DFT results

Q: What does r2SCAN give for hexagonal SrZrSe₃ (space group P6₃/mmc, #194) (at 1.5 GPa)?
A: The V/N is 27.0 A^3/atom.

Task: estimate the PET-OMat-S (machine-learned potential) result for cubic ordered Sn₀.₅Si₀.₅O₂ (space group F4̄3m, #216) (at 5 GPa).
Answer: lowest zone-center optical phonon frequency (negative if imaginary) -168.7 1/cm

Q: What does PBEsol give for hexagonal Cs₆NiCdO₂ (space group P6̄m2, #187) (-1% biaxial strain in the (10-10) plane)?
A: The magnetization M is 0.10 Bohr magnetons per atom.

Q: What does PBE give for a two-dimensional crystal of IrMoS₄?
A: The WF is 4.83 eV.

Q: What does PBE+D3(BJ) give for rhombohedral MnBi₂Te₄ (space group R3̄m, #166) (-4.5% uniaxial strain along [11-20])?
A: The lattice parameter c is 41.06 Å, the crystal density is 7.792 g/cc, the avg. NN distance rNN is 2.945 Å, the shortest Te–X distance (X in the first shell) is 2.844 Å, the maximum first-shell Te–neighbour separation r_max is 3.048 Å and the average lateral strain is 1.434 %.
In the lab, unstrained MnBi2Te4 (R-3m) shows a = 4.328, c = 40.912 Å (single crystal, single-crystal X-ray diffraction).

Task: estimate the PBEsol result for AgAuCuBi (space group P3m1).
Answer: a-axis lattice constant 3.198 Å, lattice parameter c 8.656 Å, crystal density 12.50 g/cc and avg. NN distance rNN 2.721 Å

Q: What does PBE give for elpasolite K₂NaFeF₆?
A: The largest on-site spin moment is 4.155 μB.

Task: estimate the r2SCAN result for orthorhombic Ta₂AlGe (space group Immm, #71).
Answer: D(E) averaged from about 0.2 eV below to about 0.2 eV above EF 0.428 states/eV per atom and Fermi-surface average of vF 5.841 10⁵ m/s

Task: estimate the PBE result for monoclinic ordered Na₀.₅Li₀.₅MnTe₂ (space group Pm, #6).
Answer: magnetization M 1.01 Bohr magnetons per atom

Q: What does PBE give for rhombohedral ordered MgPbAs₁.₅P₀.₅ (space group R3m, #160)?
A: The electronic DOS g(EF) is 0.099 states/eV per atom.

Task: estimate the r2SCAN result for tetragonal TaSbSe₅ (space group I4mm, #107).
Answer: D(E) averaged from about 0.2 eV below to about 0.2 eV above EF 0.424 states/eV per atom

Task: estimate the LDA result for Ni3Cu3Sn2 (space group R-3m).
Answer: D(E) averaged from about 0.2 eV below to about 0.2 eV above EF 0.430 states/eV per atom

Task: estimate the PET-MAD-S 1.6+D3(BJ) (machine-learned potential) result for Mo4SSe7 (space group P3m1) (+2% biaxial strain in the (0001) plane).
Answer: E_strain 9.334 meV per atom and avg. in-plane stress (+ = tension) 3.567 GPa

Q: What does revTPSS give for TiTaWCo9 (space group P3m1) (-1.2% uniaxial strain along [0001])?
A: The calculated bandgap is 0.00 eV.

Q: What does PBEsol give for hexagonal K₅AgS₃ (space group P6̄2m, #189) (on the lattice of K5AgSe3)?
A: The lowest zone-center optical phonon frequency (negative if imaginary) is 48.67 1/cm.

Q: What does PBEsol give for orthorhombic Ag₂S (space group Cmcm, #63) (-0.5% biaxial strain in the (001) plane)?
A: The calculated min. direct gap is 0.955 eV.
In experiments on unstrained Ag2S (P21/c), the band gap is 1.14 eV.